Simulation summary

compound	space group	system	method	computed direct gap Eg,dir [eV]	experiment
(1 0 0) ordered In0.2Ga0.8P surface	#119	7.8 Å thick film	HSE06	2.365	-
silver(I) chloride	#136	-	HISS	3.253	AgCl (Fm-3m): smallest direct gap = 5.15 eV (single crystal, direct transition at zone centre)
(1 0 1) alpha-thorium(IV) chloride surface	-	11.5 Å thick film	HISS+SOC	6.233	-
scheelite-type ScVO4	I41/a	(001) surface, 13.2 Å film	r2SCAN+D3(BJ)-ATM	2.767	bulk ScVO4 (I41/amd): optical gap = 3.49 eV (77 K, lowest band of the luminescence excitation spectrum)